Computed values

formula	symmetry	case	theory	result	experiment
CuFe	P-6m2	under biaxial strain of -3% in the (10-10) plane, other dimensions fixed	PBEsol	density of states within about 0.2 eV of the Fermi level 0.785 states/eV per atom; mean Fermi velocity 3.869 10⁵ m/s; spin polarisation near the Fermi level -29.68 %; largest spin moment on one atom 2.101 μB; mean in-plane stress, positive in tension -13.59 GPa	unstrained Fe0.5Cu0.5 (alloy, Fm-3m): ordered moment 2.35 μB (for Fe, low-temperature saturation magnetization)
TaWCo4	F-43m	-	PBE	density of states within about 0.2 eV of the Fermi level 1.633 states/eV per atom; spin polarisation near the Fermi level -15.41 %; largest spin moment on one atom 0.284 μB	-